- In₂Se₅ (space group C2/c): r²SCAN+rVV10 volume 28 Å³ per atom
- K2MnP2O7 (space group P21/c): r²SCAN+U volume 14 Å³ per atom
- Sc3TiFe8 (space group R3m): r²SCAN volume 14 Å³ per atom
- AsKRb (space group Pmma): r²SCAN+rVV10 volume 38 Å³ per atom
- C₁₂H₁₁N₃OS (space group P-1): r²SCAN+rVV10 volume 10 Å³ per atom
- Ge₂Na₃NpTe₆ (space group C2/m): r²SCAN+rVV10 volume 30 Å³ per atom
- BiInO₆Sn (space group P4₂nm): r²SCAN volume 13 Å³ per atom
- GaPt₄Sc₂Sn (space group Amm2): r²SCAN volume 18 Å³ per atom
- MnRuSb₆ (space group C2/m): r²SCAN+rVV10 volume 26 Å³ per atom
- ScPt6In (space group P4/mmm): r²SCAN volume 16 Å³ per atom
- CoPd₂Se₆ (space group C2/m): r²SCAN+rVV10 volume 21 Å³ per atom
- disodium rhodizonate (C₃NaO₃): r²SCAN volume 11 Å³ per atom [measured: volume = 11.64 Å³/atom (298 K, diffraction)]
- Ge₆Mg₄Pt₇ (space group Im-3m): r²SCAN volume 16 Å³ per atom
- GaI₄LiNa₂ (space group P2/m): r²SCAN+rVV10 volume 32 Å³ per atom
- Al₂C₂Th₃ (space group I4/mmm): r²SCAN volume 21 Å³ per atom
- BiCl₆CuTl (space group C2): r²SCAN+rVV10 volume 29 Å³ per atom